DFT results

B2 HfCo | HSEsol | atomic volume: 15.9 Å^3/atom; vs expt.: volume = 15.84 Å³/atom (diffraction)
smithsonite (ZnCO3) (R-3c) | MS2 | atomic volume: 9.3 Å^3/atom; vs expt.: volume = 9.39 Å³/atom (diffraction)